Task: estimate the rVV10 result for C7H5FO2 (P2_1).
Answer: formation enthalpy -0.43 eV per atom

Q: What does DFT (LDA) give for HgCd3Se2Te2 (R3m) (remark: doubtful: it includes the strain energy of another functional's geometry)?
A: The formation enthalpy is -0.32 eV per atom.

Q: What does r2SCAN+D3(BJ) give for C22H19NOSe (P1) (at 1 GPa)?
A: The volume per atom is 9.3 Å³/atom.
Experiment gives C22H19NOSe (P1) at ambient pressure a volume of 10.32 Å³/atom (100 K, diffraction).

Q: What does DFT-r2SCAN give for Cd3Zn2Se3Te2 (Cm) (-2.25% uniaxial strain along [100], other dimensions held) (remark: doubtful)?
A: The direction-averaged hole mass mh (harmonic mean) is 0.439 m_e.

Task: estimate the DFT-r2SCAN result for W3MoO12 (Pmmm).
Answer: a-axis lattice constant 3.804 Å, lattice constant b 5.381 Å, lattice parameter c 10.76 Å, ρ 6.330 g cm⁻³, average nearest-neighbor distance 1.901 Å and shortest W–X distance (X in the first shell) 1.902 Å

Task: estimate the MS2 result for zinc blende SnTe (remark: doubtful: it includes the strain energy of another functional's geometry).
Answer: E − E(NiAs-type) 311.9 meV atom⁻¹

Q: What does evGW@r2SCAN give for MgZnO2 (I-42d)?
A: The calculated minimum direct band gap is 5.097 eV.
Experiment gives MgZnO2 (alloy, P63mc) a band gap of 4.5 eV (film).

Q: What does PBEsol+DMFT give for CoPd3Ni3 (R3m)?
A: The maximum long-time d-shell magnetic moment in the paramagnetic phase is 1.499 Bohr magnetons, the max. instantaneous d moment is 1.884 Bohr magnetons and the m*/m_band is 2.898.